Simulation summary

PBEsol+D3(BJ) gives a sheet of InSnSe3 (space group P-31m) (1 layer) a computed band gap Eg of 0.9 eV.

HSE06 gives tetragonal AuCu3Al2 (space group I41/amd) a computed band gap Eg of 0.0 eV.

HSE12 predicts that the (11-20) surface of La2Au6Al (space group P-3m1) (9.4 Å film) has a computed band gap Eg of 0.0 eV.

optB88-vdW predicts that an orthorhombic ordered Sn0.5Ge0.25Si0.25(010) slab (space group Ama2) (12.1 Å film, hydrogen-capped) has a computed band gap Eg of 0.2 eV.

PBEsol gives the (110) surface of In2AsSb (space group I-42d) (13.4 Å film) a computed band gap Eg of 0.5 eV. Measurements on InAs0.50Sb0.50 (alloy, zinc blende, F-43m) find a band gap of 0.11 eV (film, 5 K, magneto-infrared transmission).

HSE06 predicts that a tetragonal MoPd7(100) slab (space group I4/mmm) (7.8 Å film) has a computed band gap Eg of 0.0 eV.

HSE06 predicts that a monoclinic Ge5Si(001) slab (space group P21) (11.8 Å film, hydrogen-capped) has a computed band gap Eg of 1.6 eV.

HSEsol gives the (001) surface of ZrRh8Sb2 (space group Immm) (6.1 Å film) a computed band gap Eg of 0.0 eV.

DD-r2SCANH+SOC predicts that triclinic PbBiAsO5 (space group P-1) has a computed band gap Eg of 5.0 eV.

HSE06 predicts that a cubic NbMnCoGa(110) slab (space group F-43m) (6.2 Å film) has a computed band gap Eg of 0.0 eV.

HSE12s predicts that monoclinic Nb5Fe (space group C2/m) has a computed band gap Eg of 0.0 eV.

HSE06 predicts that tetragonal Cu2CdSiS4 (space group I-42m) has a computed band gap Eg of 2.3 eV. Experimentally, Cu2CdSiS4 (wurtz-stannite, Pmn21) has a band gap of 2.45 eV (300 K, indirect).

GAM predicts that an α-PbO2(010) slab (space group Pbcn) (5.9 Å film) has a computed band gap Eg of 0.4 eV. When bulk PbO2 (β, P42/mnm) is measured, the optical gap is 1.7 eV.

PBEsol predicts that a (10-10) film of MoVC2 (about 10 Å thick, with Si for the outermost C) has a computed band gap Eg of 0.0 eV.

HSEsol predicts that a (110) film of Co2GaAl (about 8 Å thick, with In for the outermost Al) has a computed band gap Eg of 0.0 eV.

r2SCAN predicts that a monoclinic BaPtAuBi2(010) slab (space group P21/m) (9.8 Å film) has a computed band gap Eg of 0.0 eV.

r2SCAN gives a trigonal LaSnSbO6(11-20) slab (space group P312) (10.7 Å film) a computed band gap Eg of 3.0 eV.

HSE06 gives SrAgIn2Sn (space group I4mm) a computed band gap Eg of 0.0 eV.

HISS gives a tetragonal Hf5Co4Zn(110) slab (space group P4/mmm) (4.4 Å film) a computed band gap Eg of 0.0 eV.

r2SCAN predicts that a tetragonal Mg4AgGa5(101) slab (space group P4/mmm) (8.9 Å film) has a computed band gap Eg of 0.0 eV.

HSE06 gives a rhombohedral Mg8Ag6Sn(10-11) slab (space group R-3) (12.8 Å film) a computed band gap Eg of 0.0 eV.

HSE06 predicts that monoclinic Mg3ScAlSiO8 (space group Cm) has a computed band gap Eg of 5.0 eV.

TM gives Cd3HgTe4 (space group P3m1) a computed band gap Eg of 0.4 eV. Experimentally, Cd0.75Hg0.25Te (alloy, F-43m) has an optical gap of 1.15 eV (film, electrodeposited as x = 0.72, annealed at 300 C with Hg loss, optical absorption).

r2SCAN predicts that the (100) surface of Ir2Zn2B (space group P4/mbm) (8.5 Å film) has a computed band gap Eg of 0.0 eV.

HSEsol predicts that rhombohedral GdTlSe2 (space group R-3m) has a computed band gap Eg of 1.3 eV.

HSE12 predicts that a cubic MgTiZn2(110) slab (space group Fm-3m) (6.7 Å film) has a computed band gap Eg of 0.0 eV.

HSE06 predicts that a monoclinic Pt4Ni5(110) slab (space group C2/m) (6.7 Å film) has a computed band gap Eg of 0.0 eV.

r2SCAN predicts that a tetragonal Ag2Cu3(101) slab (space group P4/mmm) (8.3 Å film) has a computed band gap Eg of 0.0 eV.

HISS gives a hexagonal CsMnBr3(10-10) slab (space group P63/mmc) (6.5 Å film) (remark: not the ground state) a computed band gap Eg of 4.9 eV.

r2SCAN+SOC predicts that a tetragonal MoCu(101) slab (space group P4/mmm) (8.7 Å film) has a computed band gap Eg of 0.0 eV.

HISS+SOC predicts that a sheet of tetragonal ZrOTe (space group P4/nmm) (2 layers) has a computed band gap Eg of 1.4 eV.

LDA gives a sheet of rhombohedral As2SSe2 (space group R-3m) (2 layers) a computed band gap Eg of 0.6 eV. Experimentally, bulk As2SSe2 (amorphous) has an optical gap of 1.94 eV.